DFT results

Calculations on TaW6 [Fmmm] with PBE yield a volume of 16.4 Å³ per atom.
Calculations on As2 Ga3 P1 [No. 44] with HSE06 yield a calculated E_g of 1.89 eV.
Calculations on In1 P1 [No. 166] (12 GPa) with LDA yield a volume of 21.7 Å³ per atom. When In1 P1 (F-43m) at ambient pressure is measured, the volume is 25.41 Å³/atom (diffraction).
Calculations on ilmenite AgBiO₃ (+2.4% uniaxial deformation along [0001]) with PET-OMat-S (machine-learned potential) yield a ΔE vs. the undeformed cell of 1.516 meV/atom and a uniaxial tensile stress (negative in compression) of 1.299 GPa.
With revPBE, we obtain for Cu2 Pt1 [No. 164] a DOS within ~0.2 eV of E_F of 0.382 states/eV per atom and an average Fermi velocity of 7.926 10⁵ m/s.
With PET-OMAD-S (machine-learned potential), we obtain for C54-TiSi₂ (-3% uniaxial deformation along [001]) a ΔE vs. the undeformed cell of 15.28 meV/atom and a uniaxial tensile stress (negative in compression) of -12.32 GPa.
Calculations on ZnCd3S3Se [P1] (P1 order with 46% unlike pairs) with HSE06@PBE yield a calculated E_g of 1.99 eV.
Calculations on CuO [F-43m] with PBE yield a volume of 11.8 Å³ per atom. As measured, CuO (C2/c) has a volume of 10.11 Å³/atom (diffraction).
Calculations on In2 S1 Se1 [No. 187] with MACE-MPA-0+D3(BJ) (machine-learned potential) yield a volume of 28.7 Å³ per atom.
Calculations on Co7 Mo3 Ti3 [No. 160] with LDA yield a volume of 12.0 Å³ per atom.
With HSE06, we obtain for Hg1 Mg1 S2 [No. 156] a calculated E_g of 1.68 eV.
With PBE, we obtain for Co8 Nb1 Ti3 [No. 115] (+1% uniaxial deformation along [110]) a DOS within ~0.4 eV of E_F of 1.421 states/eV per atom.
Calculations on Ga1 In1 Te2 [No. 186] with SevenNet-l3i5+D3(BJ) (machine-learned potential) yield a lowest zone-center optical phonon frequency (negative if imaginary) of 15.92 cm-1.
Calculations on Al1 As1 C2 Ti4 [No. 187] (+1% uniaxial deformation along [11̄00]) with MACE-MPA-0 (machine-learned potential) yield a ΔE vs. the undeformed cell of 0.896 meV/atom and a uniaxial tensile stress (negative in compression) of 2.132 GPa.
Calculations on O7 V1 Y3 [No. 20] with PBE+U yield a highest spin moment of any atom of 0.000 μ_B.
With PBE, we obtain for Cu1 S4 Y2 [No. 139] a volume of 20.3 Å³ per atom.
With MACE-MPA-0+D3(BJ) (machine-learned potential), we obtain for Ba1 Ca1 Hf2 O6 [No. 123] a volume of 14.1 Å³ per atom.
Calculations on O6 Sn1 W1 Yb1 [No. 99] with SevenNet-0 (machine-learned potential) yield a volume of 13.9 Å³ per atom.
Calculations on Sr2Ni3Al9 [Cmcm] with PBE yield a highest spin moment of any atom of 0.000 μ_B.
With PET-OMat-S (machine-learned potential), we obtain for CsCaI2Br [Pmmm] (-1% biaxial strain in the (001) plane) a ΔE vs. the undeformed cell of 0.946 meV/atom and an average in-plane stress (tensile positive) of -0.349 GPa.
Calculations on B8 Mo1 W1 [No. 12] (-1.2% uniaxial deformation along [001]) with PET-MAD-S 1.6 (machine-learned potential) yield a ΔE vs. the undeformed cell of 2.932 meV/atom and a uniaxial tensile stress (negative in compression) of -9.326 GPa.
Calculations on Na1 S2 Yb1 [No. 166] with PBE yield a volume of 22.1 Å³ per atom. In experiments on it, the volume is 22.07 Å³/atom (diffraction).
With r2SCAN, we obtain for O6 Sr2 Ta1 Zr1 [No. 123] a DOS within ~0.2 eV of E_F of 0.192 states/eV per atom.
Calculations on O2 Ti1 [No. 152] (+1.5% uniaxial deformation along [0001]) with SCAN yield a calculated E_g of 3.74 eV. Experimentally, unstrained O2 Ti1 (anatase, I41/amd) has a band gap of 3.15 eV.
Calculations on Ba2 O9 Sr1 Ti3 [No. 38] (-0.5% (001) biaxial strain) with PBE (remark: doubtful) yield a directional harmonic mean hole mass ⟨1/m_h*⟩⁻¹ of 1.133 m0.
With PBEsol, we obtain for Cu1 Li1 O2 [No. 166] (remark: not the ground state) a volumetric mass density of 4.953 g/cc, an average distance from each atom to its closest neighbor of 2.023 Å, an a-axis length of 2.901 Å, a lattice parameter c of 14.14 Å and a minimum nearest-neighbour distance for Cu of 1.996 Å.
With PBE0@PBE, we obtain for In6P5As [C222] a calculated E_g^dir of 1.633 eV.
With PBEsol, we obtain for C2 Hf1 Si1 [No. 186] (P3m1-ordered, unlike-pair fraction 50%) (remark: doubtful: it includes the strain energy of another functional's geometry) an E_rel (reference: P3m1 ordering, 25% unlike pairs) of 59.90 meV/atom.
With GW (G0W0@PBEsol), we obtain for Al1 N2 Sc1 [No. 166] a calculated E_g^dir of 3.911 eV.
With PBE, we obtain for BaPO3 [P21/c] a directional harmonic mean hole mass ⟨1/m_h*⟩⁻¹ of 3.284 m0.
Calculations on cubic BaTiO3 [Pm-3m] (started as Pmmm) with HSE06 yield a calculated E_g of 3.15 eV. Measurements on it find a band gap of 3.41 eV (thermal gap from high-temperature equilibrium conductivity (above 600 C), conductivity minimum vs PO2).
With LDA, we obtain for B1 Co1 Ni1 [No. 69] (-3.6% (100) biaxial strain) a DOS within ~0.2 eV of E_F of 0.865 states/eV per atom, a spin polarization P close to the Fermi level of -9.18 % and a highest spin moment of any atom of 0.302 μ_B.